Lattice constant a, by material and method

Sc6WO12 (R-3)
- measured: 9.326 Å (diffraction)
- measured: 9.21 Å
- measured: 9.321 Å (diffraction)
- calculated, HSE06: 9.235 Å
- calculated, r2SCAN: 9.269 Å

CuCrSe2 (R3m)
- measured: 3.677 Å (X-ray powder diffraction)
- calculated, PBEsol: 3.682 Å
- calculated, LDA: 3.638 Å
- calculated, r2SCAN: 3.725 Å

pyrite-type PtN2
- measured: 4.804 Å (synchrotron X-ray diffraction)
- calculated, HSE06: 4.783 Å
- calculated, r2SCAN: 4.821 Å
- calculated, PBEsol: 4.8 Å

V3Ga2N (P4132)
- measured: 6.62 Å (cubic)
- calculated, r2SCAN: 6.557 Å
- calculated, PBEsol: 6.528 Å

pyrochlore-type In2Si2O7
- measured: 9.413 Å (powder, X-ray diffraction)
- calculated, HSE06: 9.416 Å
- calculated, PBE: 9.538 Å
- calculated, r2SCAN: 9.432 Å

rock-salt NpP
- measured: 5.615 Å (NaCl type)
- calculated, PBEsol: 5.521 Å

Ca2As (I4/mmm)
- measured: 4.63 Å (tetragonal)
- calculated, r2SCAN: 4.553 Å
- calculated, PBE: 4.578 Å
- calculated, PBEsol: 4.488 Å

CsNdS2 (P63/mmc)
- measured: 4.205 Å
- calculated, PBEsol: 4.16 Å

YOs4P12 (Im-3)
- measured: 8.062 Å (powder XRD)
- calculated, PBEsol: 8.046 Å

LuSi2 (P6/mmm)
- measured: 3.745 Å (AlB2 type)
- calculated, PBE: 4.085 Å

otavite (CdCO3)
- measured: 4.96 Å (G0_1 type)
- measured: 4.92 Å (powder XRD)
- measured: 4.919 Å (calcite structure, powder, 300 K, energy-dispersive XRD)
- measured: 4.923 Å (calcite type)
- calculated, PBEsol: 4.96 Å
- calculated, PBE0: 4.938 Å
- calculated, HSE06: 4.938 Å

Cs2ScAgCl6 (Fm-3m)
- measured: 10.452 Å (elpasolite (cubic K2NaAlF6 type), powder X-ray diffraction)
- calculated, PBEsol: 10.32 Å
- calculated, HSE06: 10.55 Å
- calculated, PBE: 10.59 Å